Simulation summary

Q: What does PBEsol give for Zr2Si3C3Sn2 in P3m1 (at 4 GPa)?
A: The calculated bandgap energy is 0.00 eV.

Q: What does r2SCAN give for thortveitite-type dimanganese diphosphate (P = 3 GPa)?
A: The unit-cell parameter a is 6.575 Å, the lattice parameter b is 8.492 Å, the cell parameter along the c axis is 4.507 Å, the ρ is 3.836 g/cc, the average nearest-neighbor distance is 1.629 Å and the average distance from the Mn site to its 6 nearest neighbors is 2.174 Å.
Measurements on Mn2P2O7 (C2/m) find a = 6.62, b = 8.578, c = 4.538 Å (powder, 296 K, X-ray diffraction, on the paper's own axes). Measurements on Mn2P2O7 (C2/m) at ambient pressure find a density of 3.707 g/cm³ (298 K).

Task: estimate the MACE-MPA-0 (machine-learned potential) result for MoAg in Cmmm, orthorhombic (under biaxial strain of -0.8% in the (001) plane).
Answer: strain energy 2.528 meV per atom and average of the two in-plane principal stresses (tension taken as positive) -3.104 GPa

Q: What does PBE give for FePb$_2$ in P4$_2$/mnm, tetragonal (remark: doubtful)?
A: The wavenumber of the lowest-lying optical phonon at the Brillouin zone centre (negative if imaginary) is 19.73 cm⁻¹.

Task: estimate the r2SCAN+rVV10 result for BaAl2SnO6 in P4/mmm (remark: doubtful).
Answer: DOS within ~0.2 eV of E$_F$ 0.089 states/eV per atom

Q: What does LDA (VWN) give for tantalum monophosphide (TaP) in P-6m2, hexagonal (under biaxial strain of -1.5% in the (11-20) plane)?
A: The DOS within ~0.2 eV of E$_F$ is 0.163 states/eV per atom and the Fermi-surface average of v$_F$ is 4.226 10⁵ m/s.

Task: estimate the SevenNet-l3i5 (machine-learned potential) result for GaAl$_2$F$_9$ in P4/mmm, tetragonal (-1.5% [110] uniaxial strain, lateral dimensions fixed).
Answer: strain energy 1.883 meV per atom and uniaxial stress (tension positive) -3.212 GPa

Task: estimate the PBE result for Au$_3$CdNiSe$_4$ in P-43m, cubic.
Answer: DOS within ~0.2 eV of E$_F$ 0.716 states/eV per atom, spin polarization near E$_F$ -1.35 % and largest local spin magnetic moment μ$_{spin}$ 0.511 μB

Q: What does WC give for KNaH$_2$Te$_2$ in Pm, monoclinic (under uniaxial strain of +3.6% in the [010] direction)?
A: The CBM effective mass is 0.30 m0.

Q: What does PBEsol give for Cu2AuAl in Fm-3m (at 5 GPa) (remark: without LO-TO splitting)?
A: The ω$_{max}$(Γ) is 258 cm⁻¹.

Q: What does PBE give for Fe$_9$PtNi$_2$ in P4/mmm, tetragonal (P = 5 GPa)?
A: The DOS within ~0.4 eV of E$_F$ is 0.992 states/eV per atom, the spin polarization near E$_F$ is -41.88 % and the largest local spin magnetic moment μ$_{spin}$ is 2.671 μB.

Q: What does PBE give for YInGaN3 in C2/m (at 12 GPa)?
A: The CBM effective mass is 0.15 m0.

Task: estimate the PBE0@PBE result for HLuO$_2$ in Pmn2$_1$, orthorhombic.
Answer: calculated minimum direct band gap 7.254 eV

Q: What does PET-MAD-S 1.6 (machine-learned potential) give for paraelectric LiNbO3 in R-3c (+0.5% biaxial strain in the (0001) plane)?
A: The strain energy is 0.443 meV per atom and the average of the two in-plane principal stresses (tension taken as positive) is 1.323 GPa.

Task: estimate the MACE-MPA-0 (machine-learned potential) result for BaSnZr$_2$O$_6$ in Cmcm, orthorhombic.
Answer: shear modulus (VRH average) 72.73 GPa, modulus of elasticity (Hill average) 184.0 GPa, ν (Hill average) 0.265, v$_L$ (polycrystal) 6.271 km s⁻¹, transverse acoustic velocity v$_T$ in polycrystalline form 3.547 km s⁻¹ and Debye characteristic temperature from elastic data 472.5 K

Task: estimate the PBEsol result for GaAl$_7$ in Cmmm, orthorhombic (-3% [010] uniaxial strain, lateral dimensions fixed).
Answer: DOS within ~0.2 eV of E$_F$ 0.411 states/eV per atom